{"compound": "NbSr₂O₃N", "space_group": "No. 36", "method": "HSE06", "formation energy [eV per atom]": -2.51}
{"compound": "BiBO3", "space_group": "Pna21", "method": "HSE06", "calculated bandgap [eV]": 4.88}
{"compound": "L12 Pt3Sn", "space_group": "Pm-3m", "method": "the RPA on formation and cohesion (on PBEsol's orbitals)", "remark": "from white Sn", "RPA formation energy [eV per atom]": -0.45, "lab value": "formation enthalpy = -200.8 kJ/mol, or -0.5204 eV/atom (298 K, direct calorimetry)"}
{"compound": "RaAc2S4", "space_group": "Pnma", "method": "HSE06", "formation energy [eV per atom]": -2.36}
{"compound": "Mn₂ZnSe₄", "space_group": "No. 227", "method": "r²SCAN", "net magnetization [μB per atom]": 1.14}
{"compound": "Cr3SeCl7", "space_group": "P3m1", "system": "u: 7.0, double counting: following, kelvin: 600", "method": "PBEsol+DMFT at 600 K with U = 7 eV and no U on the anions", "spectral weight on magnetic ions normalised to the total at the poorer edge of the DMFT energy gap, assigned 0 if there is no gap or a broad band sets it [%]": 55}
{"compound": "PdCdCs₂Cl₆", "space_group": "No. 139", "method": "HSE06", "calculated lowest direct bandgap [eV]": 2.26}
{"compound": "CaLi₂SiO₄", "space_group": "No. 121", "method": "r²SCAN", "electronic part of the relative permittivity at the r²SCAN level": 2.89}
{"compound": "Na4TiSe4", "space_group": "P-421c", "method": "HSEsol", "calculated bandgap [eV]": 2.81}
{"compound": "NiFe₃Sb₄", "space_group": "No. 194", "method": "r²SCAN", "density [g cm⁻³]": 8.24, "energy relative to competing phases [meV per atom]": 85, "crystal binding energy relative to isolated atoms [eV per atom]": 3.59, "DOS at the Fermi level [per eV per atom]": 0.57}
{"compound": "TaNiAl", "space_group": "Cmcm", "method": "r²SCAN", "remark": "the magnetic order is undecided", "net magnetization [μB per atom]": 0.00}
{"compound": "SnPdZr", "space_group": "No. 216", "method": "r²SCAN", "volume per atom [Å³/atom]": 21.4, "lab value": "volume = 21.05 Å³/atom (diffraction)"}
{"compound": "FeThSi", "space_group": "No. 109", "method": "r²SCAN", "formation energy [eV per atom]": -0.44}
{"compound": "MnO2", "space_group": "P2/m", "method": "r²SCAN+U", "calculated bandgap [eV]": 1.39, "lab value": "MnO2 (β): band gap = 0.26 eV (thermal gap from intrinsic conduction, intrinsic conductivity vs temperature)"}
{"compound": "V₃O", "space_group": "No. 12", "method": "r²SCAN+rVV10", "net magnetization [μB per atom]": 0.00}
{"compound": "NiTcF6", "space_group": "P-31c", "method": "r²SCAN+U", "largest atomic magnetic moment [μB]": 1.75, "μ_0M_s [T]": 0.12, "energy by which FM order is favored over the best competing order [meV per magnetic atom]": -21}
{"compound": "Li3Fe4MoO8", "space_group": "C2/m", "method": "r²SCAN+U", "density [g cm⁻³]": 5.02, "energy relative to competing phases [meV per atom]": 35}
{"compound": "PbTi(AsO4)2", "space_group": "C2/m", "method": "r²SCAN", "formation energy [eV per atom]": -1.87}
{"compound": "BaIBr", "space_group": "Pnma", "method": "r²SCAN+rVV10", "volume per atom [Å³/atom]": 36.9}
{"compound": "MgO₂H₂", "space_group": "No. 43", "system": "compare: structure", "method": "RPBE against the same structure", "relative energy ΔE_RPBE with respect to the trial's reported lower-energy structure [meV per atom]": 66}
{"compound": "BaVF4", "space_group": "Cmc21", "method": "r²SCAN+U", "volume per atom [Å³/atom]": 15.5}
{"compound": "CdCsBS₃", "space_group": "No. 39", "method": "r²SCAN", "density [g cm⁻³]": 3.45, "energy relative to competing phases [meV per atom]": 46}
{"compound": "CoMnB", "space_group": "No. 55", "method": "r²SCAN", "density [g cm⁻³]": 7.43, "energy relative to competing phases [meV per atom]": -41, "crystal binding energy relative to isolated atoms [eV per atom]": 5.09, "DOS at the Fermi level [per eV per atom]": 0.35}
{"compound": "ThCr2Si2-type Co₂TlSe₂", "method": "r²SCAN", "formation energy [eV per atom]": -0.27}